At the r2SCAN+U level, VPt<sub>2</sub>O<sub>6</sub> [C2/m] (remark: the magnetic order is undecided) shows a net moment of 0.0 μB per atom.
When CsTe2O6 (R-3m) is measured, the band gap is 1.36 eV (powder, diffuse reflectance). According to hybrid DFT (HSE06), CsTe2O6 [R-3m] has a calculated least direct gap of 1.61 eV.